First-principles data

## AlGaZnO4 [Imma]
DD-RSH-CAM with spin-orbit coupling results
computed band gap: 6.8 eV

## KMgH3(100) [Pm-3m] on top of MgIn2S4(100) [Fd-3m]
r²SCAN+rVV10 with HSE06 band edges results
valence-band offset (KMgH3 minus MgIn2S4): 0.547 eV
conduction-band offset (KMgH3 minus MgIn2S4): 1.44 eV

## MgPd(110) [Pm-3m] grown on Cu(111) [Fm-3m], lattice match 3
r²SCAN+rVV10 results
work of separation per unit area: 2.87 J/m²
minimum atom–atom distance between film and substrate: 2.58 Å
Φ(MgPd) − Φ(Cu): -0.737 eV

## BaCuSF [P4/nmm]
an optimally tuned hybrid with spin-orbit coupling results
computed band gap: 3.2 eV
lab value: band gap = 3.2 eV (optical measurement)